Calculated properties

According to r2SCAN+rVV10, WZn₄O₇ (F4̄3m, #216) has a calculated band gap of 2.9 eV.
At the rev-vdW-DF2 level, alpha-tin monoxide (P4/nmm, #129) shows a calculated band gap of 0.2 eV. When it is measured, the band gap is 0.7 eV.
At the revPBE level, a two-dimensional crystal of antimony selenide shows a calculated band gap of 0.6 eV.
According to HSE06@PBE, CsSb₄F₁₃ (I4̄, #82) has a calculated band gap of 5.9 eV.
At the PBEsol0 level, GeSi₂N₄ (P2₁/m, #11) (ε_biax = -3.6% in the (001) plane) shows a calculated band gap of 5.9 eV.
At the GFN1-xTB (tight binding) level, a two-dimensional crystal of MoSSe (-1% equibiaxial in-plane strain) shows a calculated band gap of 1.4 eV.
At the r2SCAN meta-GGA level, C (Fmmm) shows a calculated band gap of 0.0 eV. In experiments on C (diamond, Fd-3m), the band gap is 5.45 eV (undoped).
At the GGA-PBE level, AuIn2 (C2/m) (on the lattice of CuIn2) shows a calculated band gap of 0.0 eV. As measured, unstrained AuIn2 (Fm-3m) has a band gap of 0 eV (a metal, no gap).
According to GGA-PBE, Ti₃ZrO₈ (Cm, #8) (at p = 5 GPa) has a calculated band gap of 2.9 eV.
At the HSE06 hybrid DFT level, a sheet of ZrMoSe4 shows a calculated band gap of 0.0 eV.
At the DFT-LDA level, TiSiN2O (P21) shows a calculated band gap of 2.5 eV.
According to WC, TiRu2Al (Fm-3m) (on the lattice of TiNi2Al) has a calculated band gap of 0.0 eV.